Simulation summary

According to PET-OMAD-S (machine-learned potential), Sr6Ca5La3 in Pm, No. 6 has a V/N of 43.3 Å³/atom.
Measurements on Mg3Au (P63/mmc) find a volume of 19.72 Å³/atom (diffraction). At the EAM (force field) level, Mg3Au in P6_3/mmc, No. 194 shows a V/N of 22.7 Å³/atom.
According to LDA, the Zr3CN2 (10-10) surface in P-3m1, No. 164 (5.6 Å thick) has a calculated band gap of 0.00 eV.
At the SevenNet-0 (machine-learned potential) level, BaSrNb2O6 in P4/mmm shows an arithmetic mean of the Voigt and Reuss shear moduli of 70.58 GPa, an E_Hill of 186.0 GPa, a largest normal-mode wavenumber at the simulation cell's Brillouin-zone center of 629.4 cm^-1, an energy relative to the composition-weighted average of SrNbO3 and BaNbO3 in their P4/mbm forms of 2.327 meV/atom, an isotropic Poisson ratio (VRH) of 0.318 and a longitudinal sound speed in the polycrystalline material of 6.630 km/s.
At the LDA level, InGaSc2O6 in Cm, No. 8 shows an orientationally averaged effective hole mass (harmonic average) of 2.057 mₑ.
At the rev-vdW-DF2 level, Sn2SSe in P21/m shows a V/N of 26.0 Å³/atom.
According to r²SCAN, Ga substituting for Si in HfSiC2 in P63mc (under +0.8% of biaxial strain in the (0001) plane (on the ordered crystal's own axes), 1 in 8) has a substitution energy E_sub of 1.69 eV.
According to PBE+D3(BJ), Br substituting for S (site 3 of 3) in NbWS3Se in P3m1 (8.33% Br) has a lattice constant a of 3.262 angstrom, a c lattice constant of 12.09 angstrom, an average nearest-neighbor distance at the 3-coordinate dopant site of 2.597 angstrom and a volumetric strain based on volume per atom of -0.005 %.
At the LDA level, a two-dimensional crystal of SiC in P-6m2, No. 187 (layer count 1) shows a cleavage energy Ecl of 0.42 J/m2.
At the r²SCAN+rVV10 level, a neutral Sn-on-Ge antisite (Sn(Ge)) (site 2 of 4) in SnGe4SeTe4 in Cm, No. 8 (30-atom supercell) shows an average outward relaxation of the first-neighbor shell around the defect of 0.112 angstrom and a maximum host-atom displacement of 0.116 angstrom.
According to PBEsol, a Fe substitutional on Co (Fe(Co)) in NbCoPb in Imm2, No. 44 (biaxial ε∥ = +3% on (110), 12.5% Fe) (remark: doubtful: the moment doesn't fit the electron count, so bands are partly filled on this k-mesh) has a net spin magnetization integrated over the cell of 0.899 Bohr magnetons and a largest atomic spin magnetic moment of 0.850 Bohr magnetons.
At the PET-OMAD-S (machine-learned potential) level, MgZr3Si4 in Imm2 shows a V/N of 17.4 Å³/atom.
According to SevenNet-0 (machine-learned potential), a F substitutional on C (F(C)) (next to 2 Hf and 4 Ta) in HfTaC2 in P4/mmm, No. 123 (1 in every 16 substituted) has a substitution energy E_sub of -2.05 eV.
According to r²SCAN, neutral O at an interstitial site (O(i)) in MnRhP4 in P2/m, No. 10 (supercell size: 24 atoms, reference: pure elements) (remark: doubtful: it includes the strain energy of another functional's geometry) has a ΔEf of 1.71 eV.
According to PBE, Ge3Si3N8 in R3, No. 146 has a calculated largest energy gap near the Fermi level of 2.736 eV and a calculated ε(lowest unoccupied) − ε(highest occupied) of 2.736 eV.
According to r²SCAN+rVV10, a Bi substitutional on Si (Bi(Si)) (site 1 of 3) in SnGe2Si3N8 in Pm, No. 6 (1 in every 6 substituted) (remark: doubtful) has a net spin magnetization integrated over the cell of 0.500 Bohr magnetons and a largest atomic spin magnetic moment of 0.098 Bohr magnetons.
At the PET-OMAD-S (machine-learned potential) level, a neutral Ti vacancy (V(Ti)) in Ti2CN in R-3m, No. 166 (supercell size: 28 atoms, reference: pure elements) shows a ΔEf of 6.28 eV.
At the PBEsol level, the CsPbBr3 (100) surface in I4/mcm, No. 140 (12.2 Å thick) shows an average nearest-neighbour interatomic distance of 3.039 angstrom, a separation of the film's two opposite outermost atomic planes of 10.75 angstrom and a shortest interatomic distance d_min of 2.792 angstrom.
At the HSE06 level, Ti3InO6 in R3, No. 146 shows a magnetization M of 0.30 μB per atom.
At the PBEsol level, Br substituting for Te (10-fold site) in In4PbTe3 in I4/mcm (16.7% Br) shows a calculated ε(lowest unoccupied) − ε(highest occupied) of 0.000 eV.
According to r²SCAN+rVV10, the NbMoAs4 (100) surface in C2/m, No. 12 (16.8 Å thick) has an electron work function of 4.84 eV.
At the PET-MAD-S 1.6 (machine-learned potential) level, a Sb substitutional on Sn (Sb(Sn)) in Cu2ZnSnS4 in I-4, No. 82 (1 in every 4 substituted) shows a substitution energy E_sub of 1.36 eV.
According to r²SCAN+rVV10, a (110)-oriented slab of LiIrGa2 (thickness ≈ 8 Å, Cd substituted for the outermost Li) has an electronic density of states near the Fermi level (within about 0.2 eV) of 0.402 states/eV per atom.
At the r²SCAN level, half-Heusler ScPdSb in F-43m, No. 216 shows a bulk modulus B0 of 109 GPa.